{"compound": "monoclinic Sc₅In₂N₇", "space_group": "C2/m, no. 12", "method": "optB88-vdW", "average volume per atom [A^3/atom]": 11.9}
{"compound": "tetragonal ScAlO₃", "space_group": "I4/mcm, no. 140", "system": "at 8 GPa", "method": "MS2", "calculated electronic band gap [eV]": 3.10}
{"compound": "rhombohedral ordered In₀.₇₅Ga₀.₂₅As₀.₅Sb₀.₅", "space_group": "R3m, no. 160", "system": "+0.5% uniaxial strain parallel to [112̄0]", "method": "PET-OMat-S (machine-learned potential)", "average volume per atom [A^3/atom]": 31.5}
{"compound": "CdZnTe2", "space_group": "P3m1", "method": "PET-OMat-S+D3(BJ) (machine-learned potential)", "average volume per atom [A^3/atom]": 31.4}
{"compound": "2H-ScCuO₂", "space_group": "P6₃/mmc, no. 194", "system": "+1.6% biaxial strain in (0001), no Poisson relaxation", "method": "PET-OMat-S (machine-learned potential)", "E_strained − E_unstrained [meV per atom]": 5.622, "mean in-plane stress σ_∥ (positive = tensile) [GPa]": 4.137}
{"compound": "TaTiCo6", "space_group": "P-6m2", "method": "DFT-PBEsol", "average volume per atom [A^3/atom]": 11.3}
{"compound": "Au2Ag2In", "space_group": "P3m1", "method": "PET-OMat-S (machine-learned potential)", "bulk modulus B_0 [GPa]": 81}
{"compound": "MoReS₂Se₂", "system": "atomically thin sheet", "method": "PBEsol+SOC", "remark": "doubtful", "electron work function [eV]": 4.73}
{"compound": "monoclinic Nb₂O₅", "space_group": "P2/m, no. 10", "experiment": "band gap 3.1 eV (monoclinic, powder, diffuse reflectance spectroscopy)", "method": "DFT (LDA)", "calculated electronic band gap [eV]": 1.64}
{"compound": "LaMg", "space_group": "Pm-3m", "system": "on the lattice of LaZn", "method": "DFT (r2SCAN)", "average distance from each atom to its closest neighbor [Å]": 3.251, "average distance from the Mg site to its 8 nearest neighbors [Å]": 3.251}
{"compound": "rhombohedral ScBiMn₂O₆", "space_group": "R3, no. 146", "method": "DFT (r2SCAN)", "magnetic moment [μ_B/atom]": 0.80}
{"compound": "hexagonal ordered Ta₀.₅Nb₀.₅Co₃", "space_group": "P6̄m2, no. 187", "system": "+2.4% uniaxial strain parallel to [11̄00]", "method": "SevenNet-0 (machine-learned potential)", "average volume per atom [A^3/atom]": 12.1}